Calculated properties

formula  space group  case  experimental value  functional  bulk modulus B0 [GPa]
Mg4V4B6O5  R-3m  -  -  PBE  207
Cr2MnN  C2221  non-spin-polarized  -  r2SCAN  298
NiZn2  P4/mmm  -  -  r2SCAN  114
ReSi  P213  -  -  PBE  248
RbK2Au3As2  R-3m  -  -  r²SCAN+rVV10  29
ScNiInAl4  P4/mmm  -  -  r2SCAN  99
ZnSi4P4Br2  R-3m  -  -  r²SCAN+rVV10  38
SrV2O6 (strontium metavanadate)  C2/m  non-spin-polarized  -  r2SCAN  35
Au5In  P6322  -  -  r2SCAN  138
Mn3Sb  Cmcm  -  -  r2SCAN  68
K2PtBi2  Cmcm  -  -  r²SCAN+rVV10  19
MgAg2Sn  Pmmn  -  -  PBE  65
TlTaOCl4  C2/m  -  -  r²SCAN+rVV10  32
MgAuGa  P-62m  non-spin-polarized  -  r2SCAN  86
Li3La3SnSi2  P-62m  -  -  r2SCAN  51
KTiNbO5  Pnma  -  -  r²SCAN+rVV10  81
Sc2ClF5  Amm2  -  -  r²SCAN+rVV10  30
RbMn3O6  C2/c  -  -  r²SCAN+rVV10  67
Gd2Pt2Pb  P4/mbm  -  -  r2SCAN  100
CrNiP4  P21212  -  -  r2SCAN  121
Cr4ReB5  Cmcm  -  -  PBE  312
Ag2AuIn4Pb2  I4/mmm  -  -  r2SCAN  57
TaCo3  R-3m  -  -  r2SCAN  254
Pb3Sb4O13  R3m  -  -  r2SCAN  141
SiPN3  Pna21  -  -  r2SCAN  144
ZrTiSe2  P21/m  -  -  r2SCAN  92
γ-indium(II) selenide  R3m  -  bulk modulus = 24 GPa (3-layer polytype, single crystal, single-crystal X-ray diffraction under pressure)  r²SCAN+rVV10  28
LaHgGa  P63mc  -  -  r2SCAN  67
Cs2UCl6 (dicesium uranium hexachloride)  P-3m1  -  -  r²SCAN+rVV10  18
Zn2B2O5  P-1  -  -  r2SCAN  136
Li6MgSiH4  I4/mmm  -  -  r2SCAN  37
LiZrPb  P63/mmc  -  -  r2SCAN  77